DFT results

compound  symmetry  system  functional  remark  result  observed
ordered Sr0.5Ca0.5AuGa  P-3m1  -3% uniaxial strain along [0001]  OFR2  doubtful: the k-mesh, or the interpolation on it, may be too coarse  DOS within ~0.2 eV of E_F 0.531 states/eV per atom  -
3R-Ta2CS2  -  +2% biaxial strain in the (0001) plane  OFR2  -  DOS within ~0.2 eV of E_F 0.286 states/eV per atom  -
AgCuSe6  C2/m  -1% biaxial strain in the (100) plane  vdW-DF2  -  DOS within ~0.2 eV of E_F 0.363 states/eV per atom  -
TiIrNi2Ge2  P4mm  -  r2SCAN meta-GGA  -  DOS within ~0.2 eV of E_F 1.018 states/eV per atom; modulus of rigidity (Hill average) 34.36 GPa; Young's modulus (Voigt–Reuss–Hill average) 97.34 GPa; c11 242.3 GPa; c12 149.9 GPa; c13 170.2 GPa  -
L21 NbCo2Al  -  -  r2SCAN meta-GGA  -  DOS within ~0.2 eV of E_F 0.210 states/eV per atom; average Fermi velocity 4.509 10⁵ m/s; spin polarization P close to the Fermi level 99.98 %; largest local magnetic moment (spin contribution) 1.180 Bohr magnetons  ordered moment 0.67 μB (for Co)
SrNiCuZn  R3m  -  PBEsol+SOC  -  DOS within ~0.2 eV of E_F 0.484 states/eV per atom  -
MgFeRh4Al2  P4/mmm  -  N12  -  DOS within ~0.2 eV of E_F 0.230 states/eV per atom; spin polarization P close to the Fermi level 3.29 %; largest local magnetic moment (spin contribution) 3.012 Bohr magnetons  -
V7Mn  I4/mmm  -  r2SCAN meta-GGA  -  DOS within ~0.2 eV of E_F 1.361 states/eV per atom; c11 233.4 GPa; c12 232.6 GPa; c13 154.0 GPa; c33 301.8 GPa; c44 -0.73 GPa  -
Nb3P2  P4/mbm  -  DFT-LDA  -  DOS within ~0.2 eV of E_F 0.682 states/eV per atom  -
IrPtAg2Al4  P4mm  -  MS-PBEl  -  DOS within ~0.2 eV of E_F 0.292 states/eV per atom  -
PtCo3Ni  R3m  +0.75% uniaxial strain along [010]  HSEsol  -  DOS within ~0.2 eV of E_F 0.275 states/eV per atom; spin polarization P close to the Fermi level -13.57 %; largest local magnetic moment (spin contribution) 2.291 Bohr magnetons; energy difference ΔE with respect to the unstrained lattice -28.42 meV per atom; uniaxial stress σ (positive in tension) -3.723 GPa  -
MnNiSi  P63/mmc  -  r2SCAN meta-GGA  -  DOS within ~0.2 eV of E_F 0.571 states/eV per atom; spin polarization P close to the Fermi level -53.30 %; largest local magnetic moment (spin contribution) 3.560 Bohr magnetons  -
ScAuGa  P-62m  -  TM  -  DOS within ~0.2 eV of E_F 0.265 states/eV per atom  -
Sc4Pd3In  R-3m  -  HSE06 hybrid DFT  -  DOS within ~0.2 eV of E_F 0.470 states/eV per atom; modulus of rigidity (Hill average) 39.89 GPa; Young's modulus (Voigt–Reuss–Hill average) 106.1 GPa; c11 157.9 GPa; c12 85.71 GPa; c13 70.36 GPa  -
CoPtPd5  R3m  -  DFT (PBEsol)  -  DOS within ~0.2 eV of E_F 1.452 states/eV per atom; spin polarization P close to the Fermi level -22.10 %; largest local magnetic moment (spin contribution) 2.051 Bohr magnetons  -
Pd3SeS5  R3  +2% biaxial strain in the (0001) plane, other dimensions held  v2-sregTM  -  DOS within ~0.2 eV of E_F 0.319 states/eV per atom  -